orthorhombic Bi2Sr2O4BrCl (space group #38), under biaxial strain of -2.25% in the (001) plane
functional: PET-MAD-S 1.6 (machine-learned potential)
energy difference ΔE with respect to the unstrained lattice: 8.966 meV/atom
mean in-plane stress σ∥ (positive = tensile): -3.152 GPa

trigonal Ga2In2Se3Te (space group #156)
functional: PBEsol+D3
remark: doubtful: it includes the strain energy of another functional's geometry
formation energy: -0.4 eV atom⁻¹

monoclinic VNbTi2O8 (space group #8), +2% equibiaxial strain in (001), other strain components zero
functional: PET-OMat-S+D3(BJ) (machine-learned potential)
energy difference ΔE with respect to the unstrained lattice: 12.31 meV/atom
mean in-plane stress σ∥ (positive = tensile): 7.391 GPa

Fe4O5 (space group Cmcm)
functional: r2SCAN meta-GGA
remark: doubtful
V/N: 10 Å^3/atom
observed: volume 9.94 Å³/atom (diffraction)

trigonal Ti3CaBa2O9 (space group #164)
functional: MACE-MPA-0+D3(BJ) (machine-learned potential)
bulk elastic modulus: 183 GPa

cubic SnAgNi2 (space group #225), under uniaxial strain of +1.5% in the [111] direction
functional: WC
near-Fermi-level density of states (DOS, window half-width ≈ 0.2 eV): 0.551 states/eV per atom
Fermi-surface average of vF: 6.288 10⁵ m/s

InAl2BN4 (space group Pm)
functional: DFT (PBE)
formation energy: -0.6 eV atom⁻¹

kappa-Al2O3
functional: r2SCAN+D3(BJ)-ATM
me*: 0.39 mₑ

tetragonal Al2Ru (space group #139)
functional: MACE-MPA-0 (machine-learned potential)
bulk elastic modulus: 175 GPa

Ti2Al3C4 (space group P63/mmc)
functional: DFT-LDA
V/N: 10 Å^3/atom

hcp Ru (space group P63/mmc), +2.25% biaxial strain in the (10-10) plane, other dimensions held
functional: r2SCAN meta-GGA
mean nearest-neighbour distance: 2.686 Å
shortest bond length from Ru to its first coordination sphere: 2.686 Å
maximum first-shell bond length around ruthenium: 2.770 Å

LuTmIn2 (space group Fm-3m)
functional: r2SCAN meta-GGA
net magnetic moment μ: 0.4 Bohr magnetons per atom

3R-WS2
functional: PET-OMAD-S+D3(BJ) (machine-learned potential)
lowest zone-center optical phonon frequency (negative if imaginary): 290.2 cm^-1

PdTa2S4Se2, sheet, +1% biaxial strain in its plane
functional: DFT (PBEsol)
work function: 5.7 eV

hexagonal AlBi2ScO6 (space group #187)
functional: DFT (PBE)
formation energy: -2.1 eV atom⁻¹

InScN2 (space group P3m1), on the lattice of YScN2
functional: B3LYP
computed band-gap energy: 2.6 eV

LaCu (space group Pm-3m)
functional: PET-OMAD-S (machine-learned potential)
G_VRH: 14.03 GPa
E_Hill: 39.18 GPa
elastic stiffness coefficient c11: 75.32 GPa
elastic stiffness coefficient c12: 56.52 GPa
elastic stiffness coefficient c44: 18.36 GPa
ν (Hill average): 0.396

orthorhombic ordered CdSe0.25Te0.75 (space group #25)
functional: HSE06@PBE
computed smallest direct gap: 1.201 eV

AlSb
functional: DFT (PBE)
length of lattice vector a: 6.224 Å
crystallographic density Dx: 4.098 g/cm3
mean nearest-neighbour distance: 2.695 Å
observed: a = 6.09 Å (cF8), density 4.28 g/cm³

Ca2In2O5 (space group C2/c)
functional: DFT (PBEsol)
V/N: 14 Å^3/atom

Ge9Si (space group R3m)
functional: Tersoff (force field)
remark: without LO-TO splitting
maximum zone-center phonon frequency (no LO-TO splitting): 424 cm^-1

CuFeCoAu (space group Pmm2)
functional: DFT (PBE)
computed band-gap energy: 0.0 eV

orthorhombic NbTiSi4 (space group #38)
functional: PET-OMat-S (machine-learned potential)
remark: without LO-TO splitting
maximum zone-center phonon frequency (no LO-TO splitting): 437 cm^-1

cubic RuMoV2 (space group #225), external pressure of 6 GPa
functional: r2SCAN meta-GGA
V/N: 14 Å^3/atom